Simulation summary

DFT-HSE06 run on BaFeO₆I [P312, #149], (11-20) slab, 5.2 Å film (remark: not the ground state; doubtful: the cell isn't fully relaxed) finished: maximum spin magnetic moment on a single atom = 0.784 Bohr magnetons
DFT-HSE06 run on ZrFe₆P₄ [P-6m2, #187], Fe_P (q = 0) (9-fold site), 33-atom cell finished: density of states within about 0.4 eV of the Fermi energy = 0.232 states/eV per atom
DFT-HSE06 run on ordered Cd₀.₇₅Zn₀.₂₅S [Cc, #9] finished: computed widest band gap in the vicinity of the Fermi level = 2.276 eV, computed E_gap (HOMO-LUMO) = 2.276 eV
DFT-r2SCAN run on KAgReBr₅Cl [P1, #1] finished: maximum spin magnetic moment on a single atom = 2.479 Bohr magnetons, ΔH_mix relative to KAgReCl₆ (P312) and KAgReBr₆ (P312) = -1.370 meV atom⁻¹
HSE06@PBE run on 4H-plumbous iodide finished: computed energy band gap = 2.89 eV [measured: PbI2 (P63mc): band gap 2.49 eV (nanostructure, 27 nm, 4 K, band-edge exciton photoluminescence peak wavelength)]
MACE-MPA-0 (machine-learned potential) run on β-YPS, Zn_Si, 1 in 6 finished: substitution energy = 8.40 eV
RS-DDH run on ramsdellite titanium(IV) oxide, Ir_Ti, 1 in 8 finished: net spin magnetic moment per cell = 1 Bohr magnetons, maximum spin magnetic moment on a single atom = 0.681 Bohr magnetons
M11-L run on ordered Hf₀.₆Zr₀.₄SSe [P3m1, #156] finished: computed widest band gap in the vicinity of the Fermi level = 0.678 eV, computed E_gap (HOMO-LUMO) = 0.678 eV
DFT-HSE06 run on ordered Sc₀.₂₅In₀.₅Al₀.₂₅N [Amm2, #38], Cd_Sc, 1 in 4 finished: substitution energy = 6.46 eV
MS-B86bl run on Pt6PdAl [P4/mmm] finished: density of states within about 0.4 eV of the Fermi energy = 0.888 states/eV per atom
DFT-HSE06 run on TiNbNi₂Zn₂, film with its surfaces parallel to the (10-10) planes, about 15 Å thick, with Co for the outermost Ni finished: total magnetic moment per atom = 0.14 μB per atom
SOGGA run on Zr3B4 [Immm] (remark: doubtful: it includes the strain energy of another functional's geometry) finished: formation enthalpy = -0.91 eV atom⁻¹
DFT-HSE06 run on Sc4RuRh2Sn [R-3m], neutral Sc vacancy (11-fold site), 32-atom cell, from the pure elements (remark: doubtful: it includes the strain energy of another functional's geometry) finished: E_form = 2.51 eV
PBE0 run on GeAl₂O₄ [Ama2, #40] finished: computed widest band gap in the vicinity of the Fermi level = 6.035 eV, computed E_gap (HOMO-LUMO) = 6.035 eV
DFT (LDA) run on ZrNbSe4 [P2/m] (remark: doubtful: it includes the strain energy of another functional's geometry) finished: formation enthalpy = -1.07 eV atom⁻¹
DFT-r2SCAN run on InSeO₃F [P-1, #2] finished: electron band mass = 0.73 m0